monoclinic ordered PbGe0.5Si0.5O4 (space group C2/m); PBE0@PBE; calculated band gap 0.30 eV
cubic mercury telluride(110) (space group F-43m), 4.7 Å film; DFT-PBE; calculated band gap 1.28 eV [lab value: bulk HgTe (F-43m): band gap = 0 eV (a semimetal, at an unstated temperature)]
rhombohedral Cu3TaSe3S (space group R3m); DFT-PBEsol; calculated band gap 1.57 eV
YScInN3, (010) film, about 7 Å thick (on the ordered crystal's own axes), with La for the outermost Y; DFT-HSE06; calculated band gap 2.14 eV
monoclinic ordered In0.5Ga0.5Se0.5Te0.5 (space group Cm), sheet, 1 layer; HSE06@PBE; calculated band gap 1.96 eV
orthorhombic ordered PtGe0.5Si0.5 (space group Pmma); DFT (LDA); calculated band gap 0.00 eV
CsGaS2-mC16 (space group C2/c); revPBE; calculated band gap 3.19 eV
CuPt-ordered GaP0.5As0.5 (space group R3m); PBE0@PBE; calculated band gap 2.48 eV [lab value: GaP0.5As0.5 (alloy, F-43m): band gap = 2.0 eV (300 K)]
triclinic ruthenium tetraphosphide; HSE06@PBE; calculated band gap 1.90 eV [lab value: band gap = 0.64 eV (h, triclinic, powder, 400 to 550 K, thermal gap, twice the resistivity activation energy, resistivity vs temperature)]
PbSnO2 (space group Pmma), sheet, 1 layer; HSE06@PBE; calculated band gap 3.40 eV
rhombohedral Hf4N3(11-20) (space group R3m), 8.0 Å film; DFT-PBE; calculated band gap 0.00 eV
orthorhombic Cd2HgSSe2(100) (space group Imm2), 6.4 Å film; HSE06@PBE; calculated band gap 2.00 eV
ZnRh2O4 (space group Fd-3m); WC; calculated band gap 0.85 eV [lab value: band gap = 2.2 eV (spinel, approximate value)]
trigonal H2ZnO2 (space group P-3m1), sheet, 4 layers; HSE06@PBE; calculated band gap 4.22 eV
hexagonal AgRu(11-20) (space group P-6m2), 6.7 Å film; RPBE; calculated band gap 0.00 eV
monoclinic ordered Hg0.5Zn0.5SeO4 (space group Pm); DFT-HSE06; calculated band gap 3.20 eV
MgPd, (110) film, about 9 Å thick, with Al for the outermost Mg; DFT-PBE; calculated band gap 0.00 eV
rocksalt strontium sulfide; DFT-PBE; calculated band gap 2.50 eV [lab value: band gap = 4.1 eV]
monoclinic Cu2Zn (space group C2/m); DFT-PBE; calculated band gap 0.00 eV
Na3As-type sodium antimonide; DFT-r2SCAN; calculated band gap 0.99 eV [lab value: band gap = 1.1 eV (hexagonal, Na3As type, n-type)]
rhombohedral GaAlO3(11-20) (space group R-3), 7.3 Å film; HSE06@PBE; calculated band gap 4.07 eV [lab value: GaAlO3 (alloy, R-3c): band gap = 6.45 eV (film, XPS energy-loss onset)]
cubic ordered Cs0.25K0.75Cl (space group Pm-3m); DFT-HSE06; calculated band gap 5.91 eV
Rb2SbCl6, (111) film, about 12 Å thick; DFT-PBEsol; calculated band gap 0.00 eV
monoclinic ordered Ge1.5Si1.5N4 (space group Pm); DFT-PBEsol; calculated band gap 3.23 eV